Computed values

We ran EAM (force field) on the (10-10) surface of Fe3Co3NiPd2 (P31m) (11.5 Å film) and found that its surface energy is 1.90 J/m2.
When monoclinic Cd3MgO4(010) surface (Cm) (7.1 Å thick film) is calculated with PBE, the ionization energy is 5.83 eV.
When a neutral vacant Ti site in tetragonal ZrTiN2 (P4/mmm) (32-atom supercell, referenced to the pure elements) is calculated with PBEsol (remark: doubtful: it includes the strain energy of another functional's geometry), the defect formation energy is 3.32 eV.
When a (001)-cut slab of Hg2Mg (around 14 Å in thickness, indices relative to the ordered structure's axes, outermost Hg exchanged for Ag) is calculated with PBEsol, the mean distance to the nearest neighbour is 2.845 Å, the height between the outermost atoms is 11.23 Å and the distance from a replaced site to the nearest atom of the rest of the film is 2.755 Å.
When Sb-site Cd (5-fold site) in tetragonal Cu2SrSb2 (P4/nmm) (25% Cd substitution) is calculated with LDA, the density of states within about 0.4 eV of the Fermi level is 0.418 states/eV per atom.
We ran PBEsol on a free-standing 2D crystal of Sn2ZrHfSe8 and found that its density of states within about 0.4 eV of the Fermi level is 0.221 states/eV per atom and its energy of mixing from HfSnSe4 and ZrSnSe4 as such sheets is 0.060 meV/atom.
We ran revPBE on Ge substituting for Si in Co3NiSi8 (Pm-3m) (1 in 16) (remark: doubtful: it includes the strain energy of another functional's geometry) and found that its substitution energy is 0.80 eV.
When a neutral vacant Mg site in monoclinic MgCaO4 (P21/c) (24-atom supercell, referenced to the pure elements) is calculated with PBEsol, the defect formation energy is 7.40 eV.
When O substituting for N (next to 3 Cr and 3 W) in W2MoCrN4 (P-3m1) (1 in 16) is calculated with PBEsol (remark: doubtful), the lattice constant a is 2.823 Å, the lattice constant c is 11.08 Å, the mean distance from the doped site to its 6 nearest neighbours is 2.190 Å and the change in volume per atom is 0.469 %.
We ran PBE+D3(BJ) on a sheet of LiInBr2I2 (P2/m) (2 layers) and found that its cleavage energy is 0.23 J/m2.
When orthorhombic Hf2SiGeO8 (Cmmm) is calculated with PBEsol, the mean electron mass is 0.40 m_e.
We ran Stillinger-Weber (force field) on Zn5S4Te (I-4m2) and found that its shear modulus (Hill average) is 26.64 GPa, its Young's modulus (Hill average) is 72.60 GPa, its elastic constant C11 is 159.6 GPa, its elastic constant C12 is 62.00 GPa, its elastic constant C13 is 67.60 GPa and its elastic constant C33 is 99.34 GPa.
When cubic Nb (Im-3m) is calculated with PBEsol, the density of states within about 0.2 eV of the Fermi level is 1.524 states/eV per atom and the mean Fermi velocity is 5.576 10⁵ m/s.
When a neutral Sn vacancy (3-fold site) in Mg2Sn2As3 (R3m) (28-atom cell) is calculated with PBE, the mean outward shift of the defect site's first shell of neighbours is -0.220 Å and the largest shift of a host atom is 1.398 Å.
We ran r2SCAN+rVV10 on a neutral vacant Al site (site 3 of 3) in orthorhombic Al2Mg (Cmmm) (supercell of 36 atoms, under magnesium-rich conditions) (remark: doubtful: it includes the strain energy of another functional's geometry) and found that its defect formation energy is 0.91 eV.
When hexagonal diamond (C) is calculated with PBEsol, the volume is 5.6 Å³/atom. As measured, it has a volume of 5.66 Å³/atom (diffraction).
When tetragonal ZrHfN2(110) surface (P4/mmm) (9.1 Å thick film) is calculated with LDA, the work function is 2.56 eV.
When monoclinic Al3Cu4(100) surface (C2/m) (8.4 Å thick film) is calculated with PBEsol, the density of states within about 0.2 eV of the Fermi level is 0.323 states/eV per atom.
We ran LDA on monoclinic GaB2N2As(010) surface (Cm) (7.5 Å thick film) and found that its computed band gap is 1.03 eV.
When the (101) surface of ThCr2Si2-type BaCo2As2 (I4/mmm) (11.4 Å film) is calculated with LDA (remark: doubtful: it includes the strain energy of another functional's geometry), the surface energy is 1.19 J/m2.
We ran LDA on a sheet of As4S3Se3 (Cm) (2 layers) and found that its computed band gap is 0.77 eV. Experiment gives bulk As4S3Se3 (amorphous) an optical gap of 2.0 eV.
When rhombohedral BeSiP2 (R3m) is calculated with PET-OMAD-S (machine-learned potential), the elastic constant C44 is 54.70 GPa.
When MoSSe (P-6m2) is calculated with r2SCAN+D3(BJ)-ATM+SOC, the computed widest gap near the Fermi level is 0.641 eV and the computed gap between filled and empty levels is 0.641 eV. As measured, MoSSe (P3m1) has a band gap of 1.96 eV (film, 1 layer, 13 K, scanning tunnelling spectroscopy).
We ran PBEsol on a neutral vacant N site in hexagonal TiN (P63/mmc) (supercell of 36 atoms, under nitrogen-rich conditions) and found that its defect formation energy is 2.79 eV.
When orthorhombic Al2Ga3P3As2 (Imm2) is calculated with PBE (remark: doubtful), the mean electron mass is 0.45 m_e.
We ran PBE on monoclinic LuYLa2O6(010) surface (Cm) (7.6 Å thick film) and found that its mean distance to the nearest neighbour is 2.210 Å, its distance between the film's outermost nuclei is 6.387 Å and its shortest distance between two atoms is 2.098 Å.
We ran PBE on orthorhombic NbVS4(010) surface (Cmmm) (16.6 Å thick film) and found that its work function is 5.37 eV.
When rhombohedral AlAg(11-20) surface (R-3m) (4.4 Å thick film) is calculated with PBE, the surface energy is 0.96 J/m2.
We ran PET-OMat-S (machine-learned potential) on Fe2SeTe (P-6m2) and found that its volume is 18.1 Å³/atom.
When a neutral vacant O site (next to 2 Ta) in tetragonal NbTaK2O6 (P4/mmm) (40-atom supercell, referenced to the pure elements) is calculated with MACE-MPA-0 (machine-learned potential), the defect formation energy is 4.98 eV.
When orthorhombic ZnMgSiO4 (Imma) is calculated with PBE+D3, the mean electron mass is 0.32 m_e.
We ran PBE+D3(BJ) on a free-standing 2D crystal of monoclinic VHfS4 (P2/m) (number of layers: 1) and found that its net moment is 0.17 μB/atom.